Simulation summary

Calculations on Ag2ZnPbTe4 (I-42m) (at 3 GPa) with optB88-vdW yield a volume of 32.5 Å³ per atom.
With PBEsol, we obtain for IrRhAl2 (Fm-3m, no. 225) a volume of 13.3 Å³ per atom.
Calculations on PdAu2In (I-4m2, no. 119) with HSE06 yield a lowest optical phonon at the zone centre (negative if imaginary) of 81.47 cm⁻¹.
With GFN1-xTB (tight binding), we obtain for Ti6O (P-31m, no. 162) (ε_[0001] = +2.4%, uniaxial) a volume of 15.9 Å³ per atom. When unstrained Ti6O (P-31m) is measured, the volume is 15.43 Å³/atom (diffraction).